the Hubbard-I limit (on PBEsol, with multiplets scaled to measurement) run on Eu2PBr2 (P-3m1, #164) finished: valence of the f ion in the Hubbard-I limit = 2.5, valence-band-to-f charge-transfer energy in the Hubbard-I approximation = 0.6 eV
HSE06, on r²SCAN's cells run on Na3AcO3 (Pm-3m, #221) finished: pressure derivative of the HSE06 energy gap = -32.7 meV per GPa, band-gap deformation potential ∂Eg/∂ln V calculated with HSE06 = 2.36 eV
GGA-PBE run on Li2TiO3 (C2/c, #15) finished: mean atomic volume = 10.6 Å³ per atom
G0W0 with the Bethe-Salpeter equation (from r²SCAN) run on LBO (LiB3O5) finished: calculated optical gap E_opt from G_0W_0 plus the Bethe-Salpeter equation = 8.64 eV, lowest G₀W₀-BSE excitation energy at Q = 0 = 8.64 eV, calculated exciton binding energy Eb accounted for in the optical band gap = 1.37 eV; vs experiment: optical gap 8.0 eV (single crystal, absorption edge at 155 nm)
r²SCAN+U run on K2Mn3F6 (C2/m, #12) finished: formation energy from the elements = -2.37 eV/atom
r²SCAN run on Ti6Al2CO (P4/mnc, #128) finished: mean atomic volume = 14.1 Å³ per atom
r²SCAN run on NbMnGe (P-62m) finished: calculated density = 7.93 g/cm^3, ΔE vs. competing phases = -65 meV per atom, atomisation energy per atom = 4.95 eV/atom, Fermi-level density of states = 0.57 per eV per atom
r²SCAN run on anticotunnite Cs2Se finished: formation energy from the elements = -1.28 eV/atom
r²SCAN+U run on Cs2CaFeZr2F14 (Amm2, #38) finished: calculated density = 4.15 g/cm^3, ΔE vs. competing phases = 15 meV per atom
r²SCAN+rVV10 run on Ni2PdBr6 (C2/m, #12) finished: mean atomic volume = 24.0 Å³ per atom
vdW-DF-cx run on CaMg4SnSb2 (R-3m, #166) finished: magnetic moment per atom = 0.00 μ_B/atom
mBJ run on KAc5Bi4S2 (P-3m1, #164) finished: calculated mBJ band gap = 0.40 eV